First-principles data

Q: What does DFT (LDA) give for HfVS4 [P2/m]?
A: The magnetic moment is 0.1 μB per atom.

Q: What does LAK give for FePtPd6 [P4/mmm] (on the lattice of FePtNi6)?
A: The magnetic moment is 0.7 μB per atom.

Q: What does DFT-r2SCAN give for LiSbTe2 [P-3m1] (-1% uniaxial strain parallel to [0001])?
A: The energy relative to the unstrained cell is 0.416 meV/atom and the uniaxial stress, positive in tension is -0.441 GPa.

Task: estimate the vdW-DF-cx result for HgMgS2 [R3m].
Answer: electron effective mass 0.11 electron masses

Q: What does DFT-PBEsol give for Cd5ZnS3Se3 [P3m1] (remark: without LO-TO splitting)?
A: The highest zone-center phonon is 314 cm⁻¹.

Task: estimate the optB88-vdW result for AuPt [R-3m] ((0001) plane strained biaxially by +0.8%).
Answer: density of states within about 0.2 eV of the Fermi level 0.613 states/eV per atom and mean Fermi velocity 6.097 10⁵ m/s

Q: What does DFT-PBE give for AlGa2As3 [Imm2] (+1.6% uniaxial strain parallel to [010])?
A: The hole mass (harmonic mean over directions) is 0.100 m_e, the energy relative to the unstrained cell is 1.869 meV/atom and the uniaxial stress, positive in tension is 1.599 GPa.

Q: What does LAK give for Ni4ZrCe [F-43m] (+1% uniaxial strain parallel to [111])?
A: The density of states within about 0.2 eV of the Fermi level is 1.307 states/eV per atom.

Task: estimate the HSE06@PBE result for an atomically thin sheet of BiPS3.
Answer: computed smallest direct gap 1.584 eV

Q: What does DFT-PBEsol give for MnGeSe3 [R3] (remark: not the ground state; doubtful: it includes the strain energy of another functional's geometry)?
A: The formation energy is -0.2 eV per atom.

Q: What does r2SCAN+rVV10 give for 3C-SiC [F-43m] (remark: doubtful: it includes the strain energy of another functional's geometry)?
A: The energy relative to the P3m1 structure is -879.9 meV/atom.

Q: What does MACE-MPA-0 (machine-learned potential) give for ZrHfN2 [P-3m1] (+1.5% uniaxial strain parallel to [11-20])?
A: The energy relative to the unstrained cell is 3.256 meV/atom and the uniaxial stress, positive in tension is 5.770 GPa.

Q: What does DFT-r2SCAN give for Al3In5N8 [C2/m] ((010) plane strained biaxially by +0.5%)?
A: The computed smallest direct gap is 1.720 eV.

Q: What does DFT-PBE give for CoCu2SiTe4 [I-42m] (remark: not the ground state)?
A: The density is 5.724 g/cm³, the mean distance to the nearest neighbour is 2.563 Å, the lattice constant a is 5.948 Å, the lattice constant c is 11.88 Å and the mean distance from the Te site to its 4 nearest neighbours is 2.575 Å.

Task: estimate the DFT (LDA) result for GaInSe2 [R3m] (uniaxial ε_[1-100] = +4.5%, ε⊥ = 0) (remark: without LO-TO splitting).
Answer: highest zone-center phonon 261 cm⁻¹

Task: estimate the r2SCAN+rVV10 result for 1T-HfSe2 [P-3m1] (at 1 GPa).
Answer: volume 24 Å³ per atom

Task: estimate the PET-OMat-S (machine-learned potential) result for Cd5HgSe2Te4 [P3m1].
Answer: bulk modulus 37 GPa

Q: What does PBE+U give for ZrMnLi2F8 [I-4]?
A: The lattice constant a is 5.104 Å and the lattice constant c is 10.43 Å.
In the lab, it shows a = 5.052, c = 10.327 Å (Li2CaUF8 type, tetragonal).

Task: estimate the MACE-MPA-0 (machine-learned potential) result for V3Ti3Al2C4 [P3m1] (+1.5% shear strain between [0001] and [1-100]).
Answer: energy relative to the unstrained cell 1.058 meV/atom and shear stress 1.908 GPa

Q: What does WC give for Zn2PdPt [Pmmm]?
A: The volume is 14 Å³ per atom.

Task: estimate the DFT-PBEsol result for Ga2InSb2As [P3m1].
Answer: density of states within about 0.2 eV of the Fermi level 0.074 states/eV per atom

Q: What does optB88-vdW give for ZnCuO2 [P-4m2] (remark: doubtful: the run may have ended in a false, metastable or unconverged electronic or spin state)?
A: The magnetic moment is 0.0 μB per atom.

Task: estimate the DFT-r2SCAN result for Ga2PdLi [Fm-3m] (biaxially strained by +2.4% in the (001) plane, cell otherwise fixed).
Answer: density of states within about 0.2 eV of the Fermi level 0.242 states/eV per atom, mean Fermi velocity 10.54 10⁵ m/s, energy relative to the unstrained cell 9.487 meV/atom and mean in-plane stress, positive in tension 4.344 GPa

Q: What does DFT-PBE give for Pt3Bi2Se2 [I213]?
A: The volume is 23 Å³ per atom.

Task: estimate the DFT (LDA) result for ZnHgSTe [R3m].
Answer: volume 26 Å³ per atom

Task: estimate the PBE+D3(BJ) result for AlInPAs [Pmm2] (at 0.5 GPa).
Answer: volume 24 Å³ per atom

Task: estimate the PET-OMAD-S (machine-learned potential) result for Sn2Ge5Si [I-42m] ((001) plane strained biaxially by +1%).
Answer: volume 25 Å³ per atom

Task: estimate the PET-OMat-S+D3(BJ) (machine-learned potential) result for lithium tetraiodoaluminate (LiAlI4) [P-4m2].
Answer: volume 33 Å³ per atom

Task: estimate the revPBE result for orthorhombic platinum silicide (+2% uniaxial strain parallel to [001]).
Answer: volume 16 Å³ per atom
Experiment gives unstrained PtSi (Pnma) a volume of 14.79 Å³/atom (diffraction).

Task: estimate the DFT-PBEsol result for TaVO4 [I-4m2] ((110) plane strained biaxially by -2%).
Answer: strain normal to the (110) plane 2.150 %

Task: estimate the DFT-PBE result for body-centered cubic cobalt.
Answer: magnetic moment 1.8 μB per atom
When it is measured, the saturation moment per atom is 1.41 μB (bcc).

Q: What does DFT-PBEsol give for ZnCuH2 [P4/mmm]?
A: The formation energy is 0.5 eV per atom.